C14H18F4I2N2S2 (P-1): theory against experiment

Volume
- calculated, r²SCAN+rVV10: 10.64 Å³/atom
- expt.: 11.21 Å³/atom (180 K, diffraction)